First-principles data

Formula	Symmetry	System	Functional	Remark	Result	experiment
CrOsO₄	#65	-	r2SCAN meta-GGA	-	mass per unit volume 8.27 g/cm^3; E_coh 5.50 eV/atom; D(EF) 0.34 per eV per atom	-
RbGdO₂	#166	-	r2SCAN meta-GGA	-	ΔHf -2.86 eV/atom	-
double perovskite Ba₂YTaO₆	#225	-	GGA-PBE	-	ΔHf -3.17 eV/atom	-
Na₂CrF₄	#123	-	r²SCAN+U	-	mass per unit volume 3.02 g/cm^3; E_hull (compound itself excluded from the hull) 167 meV/atom	-
η-Mn3N2	I4/mmm	transition: Néel	PBE linear response, mean field	-	molecular-field Néel point from a linear-response calculation 1361 K	-
CaHgZrF₆	#216	-	r2SCAN meta-GGA	-	magnetic moment 0.00 Bohr magnetons per atom	-
CrHSeS	#74	-	GGA-PBE	-	ΔHf -0.39 eV/atom	-
Mn(OH)Cl	#186	-	r²SCAN+rVV10	-	shear modulus 22 GPa; Young's modulus 58 GPa	-
Fe₉Si₃O₁₆	#5	-	r2SCAN meta-GGA	-	ΔHf -1.94 eV/atom	-
β-CrO₂H	#58	-	r2SCAN meta-GGA	-	volume 7.6 A^3/atom	CrO2H (Pmn21): volume = 7.82 Å³/atom (diffraction)
plumboselite (Pb₃O₂(SeO₃))	-	-	r²SCAN+rVV10	-	ΔHf -1.17 eV/atom	-
RbV₃Sb₅	#191	-	GGA-PBEsol	-	ΔHf -0.26 eV/atom	-
LiBr	#194	-	r2SCAN meta-GGA	-	volume 20.5 A^3/atom	LiBr (Fm-3m): volume = 20.81 Å³/atom (diffraction)
HfOsAl2	Fm-3m	-	r2SCAN meta-GGA	-	ΔHf -0.33 eV/atom	-
W₄MoC₅	#187	-	r2SCAN meta-GGA	-	mass per unit volume 14.23 g/cm^3; E_hull (compound itself excluded from the hull) 1 meV/atom; E_coh 7.73 eV/atom; D(EF) 0.15 per eV per atom	-
NiHfTa₂O₈	#35	-	GGA-PBE	-	ΔHf -2.61 eV/atom	-
LiGaSi	#216	-	a learned potential, on a structure that the potential relaxed and DFT didn't	-	V_MLIP (MLIP-relaxed geometry, not DFT-relaxed) 16.77 A^3/atom; MLIP formation energy (MLIP-relaxed structure, no DFT relaxation) -0.220 eV/atom; ML-potential decomposition energy (negative if stable, structure relaxed by the potential and not by DFT) 5 meV/atom	volume = 18.83 Å³/atom (diffraction)
NiReF₆	#148	-	r²SCAN+U	-	maximum atomic magnetic moment μ_max 1.74 μ_B; volume magnetization μ0M 0.12 T; energy of the lowest non-ferromagnetic order relative to the ferromagnetic state -39 meV per magnetic atom	-
(CH₃OCl)(HCl)	#4	-	r²SCAN+D4	-	mass per unit volume 1.57 g/cm^3; E_hull (compound itself excluded from the hull) 175 meV/atom	-
Ge₅Sb₂Te₅	#6	-	r²SCAN+D4	-	ΔHf -0.02 eV/atom	-
Sr2Ru3O9(OH)	Cm	-	r2SCAN meta-GGA	-	volume 12.3 A^3/atom	-
K3Ag3As2	R-3m	-	r²SCAN+rVV10	-	theoretical band-gap energy 1.29 eV	-
CsMnTe2	I-4m2	-	r2SCAN meta-GGA	-	maximum atomic magnetic moment μ_max 4.18 μ_B; volume magnetization μ0M 0.31 T; magnitude of the spin polarization at the Fermi level 100 %; energy of the lowest non-ferromagnetic order relative to the ferromagnetic state 25 meV per magnetic atom	-
MnIrP	Pnma	-	r2SCAN meta-GGA	-	volume 13.7 A^3/atom	-
PrBi₂O₄I	#123	-	HSE06 hybrid DFT	4f levels left out	theoretical band-gap energy 2.09 eV	-
Ni₂RuSe₆	#29	transition: Néel	r²SCAN linear response	-	molecular-field Néel point from a linear-response calculation 202 K; Weiss temperature from linear-response exchange parameters -399 K; magnon bandwidth from linear-response theory 98 meV; spin-wave speed c from linear-response exchange parameters 43.0 km/s	-
Cs₂Cd₃Se₄	#72	-	HSE06 hybrid DFT	-	theoretical band-gap energy 2.52 eV	-
Ag₂RuOsO₆	#74	-	r2SCAN meta-GGA	-	volume 13.0 A^3/atom	-
CuAuI₄	#13	-	HSE06 hybrid DFT	-	theoretical band-gap energy 0.59 eV	-
Ba₂Pa₂O₇	#166	-	HSE06 hybrid DFT	-	theoretical min. direct gap 3.71 eV	-
Sc₂ZrAs₂Se₂	#11	-	r²SCAN+rVV10	-	volume 22.9 A^3/atom	-
Cs₄Pb₅	#4	-	r2SCAN meta-GGA	-	volume 50.1 A^3/atom	-